Computed values

Ni (Fm-3m) | WC | density of states within about 0.2 eV of the Fermi level: 1.631 states/eV per atom | mean Fermi velocity: 2.923 10⁵ m/s | spin polarisation near the Fermi level: -79.60 % | largest spin moment on one atom: 0.668 μB [experiment: ordered moment 0.62 μB (for Ni, neutron scattering)]
HfSn3O8 (C2/m), +0.8% equibiaxial strain in (001) | GGA-PBEsol | volume: 12.3 Å³ per atom
GaAl6PAs6 (Cm) | PET-MAD-S 1.6 (machine-learned potential) | lowest optical phonon at the zone centre (negative if imaginary): 71.71 cm⁻¹
CSi3 (P-4m2) | PET-OMAD-S (machine-learned potential) (remark: without LO-TO splitting) | highest zone-center phonon frequency: 649 cm⁻¹
ordered Hf0.5Zr0.5N (Cm) | rSCAN (remark: doubtful: it includes the strain energy of another functional's geometry) | energy relative to the C2/m order with 50% unlike pairs: -0.543 meV/atom
MnAl (Pm-3m), under +1.5% shear between [110] and [001] | GGA-PBEsol | density of states within about 0.2 eV of the Fermi level: 0.995 states/eV per atom | mean Fermi velocity: 2.636 10⁵ m/s | spin polarisation near the Fermi level: -82.09 % | largest spin moment on one atom: 1.811 μB | energy relative to the unstrained cell: 0.952 meV/atom | shear stress: 1.639 GPa [experiment: unstrained MnAl (τ, P4/mmm): ordered moment 1.94 μB (for Mn)]
Au3Cu3Sn5In (P3m1) | GGA-PBEsol | density of states within about 0.4 eV of the Fermi level: 0.337 states/eV per atom
TiPtNi2Si4 (Pm), fixed HfPtNi2Si4 cell | revTPSS | density of states within about 0.2 eV of the Fermi level: 0.468 states/eV per atom
Cd2HgS3 (I-4m2), -2% equibiaxial strain in (001) | Stillinger-Weber (force field) (remark: without LO-TO splitting) | highest zone-center phonon frequency: 383 cm⁻¹
NbWIr6 (P-6m2), uniaxial strain ε = -1% along [0001] | GGA-PBEsol | mean transverse strain: 0.251 %
h-BN (P63/mmc), +3% uniaxial strain along [1-100] | GW (G₀W₀@PBE) | calculated band gap: 4.92 eV [experiment: unstrained BN (hexagonal, P63/mmc): band gap 6.0 eV (direct)]
FeCoGeSi (P21) | GGA-PBE | formation energy: -0.33 eV per atom
Ga3PAsSb (Imm2), under uniaxial strain of +2.4% in the [001] direction, other dimensions fixed | GGA-PBEsol | mean distance to the nearest neighbour: 2.475 Å | shortest distance from Sb to its first shell of neighbours: 2.609 Å | longest distance from Sb to its first shell of neighbours: 2.611 Å
AgNSe3 (R3c) | GGA-PBE | density: 5.452 g/cm³ | mean distance to the nearest neighbour: 2.050 Å | lattice constant a: 6.002 Å | lattice constant c: 21.02 Å | mean distance from the Se site to its first shell of neighbours: 1.883 Å
Cu3TeS3Cl (R3m), -2.4% equibiaxial strain in (10-10) | CHGNet 0.3.0 (machine-learned potential) | energy relative to the unstrained cell: 2.254 meV/atom | mean in-plane stress, positive in tension: -0.756 GPa
Ti2BiAlO6 (P4/mmm) | MACE-MPA-0 (machine-learned potential) | lowest optical phonon at the zone centre (negative if imaginary): -202.8 cm⁻¹